At the rVV10 level, C7H10N2O2 [P-1] (remark: doubtful: two programs disagree under rVV10) shows a volume per atom of 8 Å^3/atom. When it is measured, the volume is 8.66 Å³/atom (150 K, diffraction).

At the PET-MAD-S 1.6 (machine-learned potential) level, In3 S6 Sc1 [R32, #155] (50% unlike-species pairs, R32 ordering) shows a volume per atom of 22 Å^3/atom.

At the MACE-MPA-0 (machine-learned potential) level, Ag1 Fe1 Ga2 Pt4 [P4/mmm, #123] (remark: not the ground state) shows a volume per atom of 15 Å^3/atom.

According to DFT (PBEsol), Ir7 Nb5 [Pmm2, #25] (at 12 gigapascals) has a volume per atom of 15 Å^3/atom.

According to DFT (r2SCAN), Al5 Ga3 N8 [C222, #21] has a volume per atom of 9 Å^3/atom.

According to hybrid DFT (HSE06), Mn8Ge [I4/mmm] (-1.6% biaxial strain in the (001) plane) has a volume per atom of 10 Å^3/atom.

At the GFN1-xTB (tight binding) level, hexagonal close-packed elemental tin shows a volume per atom of 20 Å^3/atom. Experimentally, Sn (I41/amd) has a volume of 27.05 Å³/atom (diffraction).

According to DFT (PBEsol), Al2 Ca2 Mg1 Tl4 [P1, #1] has a volume per atom of 25 Å^3/atom.

At the GFN1-xTB (tight binding) level, Al3 B1 Ga1 P5 [Cm, #8] (uniaxial strain ε = +2% along [001]) shows a volume per atom of 20 Å^3/atom.

According to r²SCAN+D3(BJ), C18H10Cl2O2S2 [P-1] (at 3 GPa) has a volume per atom of 10 Å^3/atom. In experiments on C18H10Cl2O2S2 (P-1) at ambient pressure, the volume is 11.20 Å³/atom (130 K, diffraction).

At the PBEsol+D3(BJ) level, BaCdAsF [P4/nmm] shows a volume per atom of 22 Å^3/atom.

According to r²SCAN+rVV10, Mg1 Ti1 Zn1 [P4/nmm, #129] has a volume per atom of 17 Å^3/atom.

At the DFT (r2SCAN) level, Sc2GeTe [I-42d] shows a volume per atom of 32 Å^3/atom.

At the MACE-MPA-0 (machine-learned potential) level, Ag1 Au1 O2 Pb1 [C2/c, #15] shows a volume per atom of 19 Å^3/atom.

According to HSE06+D3, C18H14O2Se2 [P-1] (+3% biaxial strain in the (001) plane) has a volume per atom of 11 Å^3/atom.

According to DFT (r2SCAN), Mn1 Nb5 [P4/mmm, #123] has a volume per atom of 17 Å^3/atom.

At the r²SCAN+D3(BJ) level, Cl1 In1 S1 [R3m, #160] shows a volume per atom of 28 Å^3/atom.

According to vdW-DF-C09, 1T-hafnium disulphide [P-3m1, #164] (uniaxial strain ε = +2% along [0001]) has a volume per atom of 22 Å^3/atom.

At the DFT (PBEsol) level, VO [F-43m] (remark: not the ground state; doubtful) shows a volume per atom of 11 Å^3/atom. Measurements on VO (Fm-3m) find a volume of 8.74 Å³/atom (diffraction).

At the SG4 level, As1 Ge1 H1 Rb2 [P2_1/m, #11] shows a volume per atom of 28 Å^3/atom.

At the DFT (r2SCAN) level, Sc3AlO6 [R3] (at 9 GPa) shows a volume per atom of 10 Å^3/atom.

According to DFT (PBEsol), Co1 Hf2 V3 [R-3m, #166] (at 10 gigapascals) has a volume per atom of 14 Å^3/atom.

According to DFT (PBEsol), CrNi6Ge [P4/mmm] has a volume per atom of 11 Å^3/atom.

At the SevenNet-0 (machine-learned potential) level, BaSnCu2P2 [P-3m1] shows a volume per atom of 21 Å^3/atom.

At the DFT (r2SCAN) level, Mo1 Ru5 [Cmmm, #65] (at 6 gigapascals) shows a volume per atom of 14 Å^3/atom.

At the DFT (PBEsol) level, SrPb2SnTe3S [Pm] (-1% uniaxial strain along [100]) shows a volume per atom of 32 Å^3/atom.

At the LAK level, Cs2TlCl5 [I4mm] (+0.75% uniaxial strain along [110]) shows a volume per atom of 36 Å^3/atom. Experimentally, unstrained Cs2TlCl5 (Pnma) has a volume of 32.49 Å³/atom (diffraction).

According to DFT (PBEsol), Co3 Fe3 Ni2 [Immm, #71] has a volume per atom of 11 Å^3/atom.

According to mBEEF, Cu1 Se4 Zn3 [P-43m, #215] has a volume per atom of 23 Å^3/atom.

According to r²SCAN+D3(BJ), Pt2 Se3 [R-3m, #166] has a volume per atom of 20 Å^3/atom.

At the DFT (PBEsol) level, RbCl (rubidium chloride) [R3m, #160] shows a volume per atom of 35 Å^3/atom. As measured, RbCl (Fm-3m) has a volume of 35.63 Å³/atom (diffraction).

According to PET-MAD-S 1.6 (machine-learned potential), Pb3CdTe4 [R-3m] (-2.4% biaxial strain in the (0001) plane) has a volume per atom of 33 Å^3/atom.